First-principles data

Au3Ga4PdY2 (No. 115) (in the Y2PdCu3Ga4 lattice) was studied in HSE, where its calculated band gap equals 0.0 eV.
Br4Na2Zn (No. 65) ((001) plane strained biaxially by -1%) was studied in GGA-PBEsol, where its calculated smallest direct gap equals 3.252 eV.
IrMnNiV (No. 47) was studied in GGA-PBEsol (remark: doubtful; without LO-TO splitting), where its highest zone-center phonon frequency equals 267 cm-1.
Within vdW-DF3-opt2, cadmium monoxide (CdO) (No. 186) (under 8 GPa) is found to have a volume of 15 Å³/atom. Experimentally, CdO (Fm-3m) at ambient pressure has a volume of 12.95 Å³/atom (diffraction).